Computed values

According to DFT (r2SCAN), YZrRe2Os2 in C2/m, #12 has a volume of 17.6 Å³ per atom.
At the DFT (r2SCAN) level, Ti28Au12Si2C21 in P-1 shows a volume of 12.7 Å³ per atom.
At the DFT (r2SCAN) level, LiNbW3S8 in P63/mmc, #194 shows a volume of 18.4 Å³ per atom.
At the DFT (r2SCAN) level, Sc2SbSe in Pmmn, #59 shows a volume of 23.4 Å³ per atom.
According to r2SCAN+rVV10, InNbMoO7 in P21/m has a volume of 12.7 Å³ per atom.
At the DFT (r2SCAN) level, HfNbO4 in P21/c, #14 shows a volume of 12.0 Å³ per atom.
At the HSE06+D3 level, rhombohedral C60 polymer (C) in R-3m, #166 shows a volume of 9.8 Å³ per atom. When C (R-3m) is measured, the volume is 9.95 Å³/atom (diffraction).
At the DFT (PBEsol) level, BaZnAl4Si2 in P4/mmm shows a volume of 20.1 Å³ per atom.
According to r2SCAN+rVV10, Mg3GeTe in Pmm2 has a volume of 26.4 Å³ per atom.
At the DFT (r2SCAN) level, Sc2CoGa in Amm2, #38 shows a volume of 18.0 Å³ per atom.
According to DFT (r2SCAN), Cu2GaS3 in Fdd2, #43 has a volume of 18.2 Å³ per atom.
According to DFT (r2SCAN), Hf2OsSi2 in P4/mbm has a volume of 16.2 Å³ per atom.
According to DFT (r2SCAN), Hf4TeO10 in P-1, #2 has a volume of 12.3 Å³ per atom.
At the DFT (r2SCAN) level, CoNb8O9 in Pmmm, #47 shows a volume of 12.3 Å³ per atom.
At the r2SCAN+rVV10 level, ZnSe in P-3m1, #164 shows a volume of 33.4 Å³ per atom. As measured, ZnSe (F-43m) has a volume of 22.55 Å³/atom (diffraction).
According to HSE06+D3, chalcopyrite GaAlAs2 in I-42d, #122 has a volume of 22.1 Å³ per atom.
According to DFT (r2SCAN), RuRhZn6 in Fm-3m, #225 has a volume of 13.4 Å³ per atom.
According to DFT (r2SCAN), CrRh2Se4 in C2/m, #12 has a volume of 19.3 Å³ per atom.
According to DFT (r2SCAN), In14Ge6TeS28 in P-1, #2 has a volume of 23.5 Å³ per atom.
According to DFT (r2SCAN), NaSr2Ni4Al2Si2 in P4/mmm, #123 has a volume of 20.2 Å³ per atom.
At the r2SCANh level, BeThN2 in Pna21 shows a volume of 13.0 Å³ per atom.
At the DFT (r2SCAN) level, Ti5N4 in I4/m shows a volume of 10.5 Å³ per atom.
According to DFT (r2SCAN), double perovskite LiBa2ReO6 in Fm-3m has a volume of 13.4 Å³ per atom.
According to DFT (r2SCAN), IrB in P63/mmc, #194 has a volume of 10.4 Å³ per atom.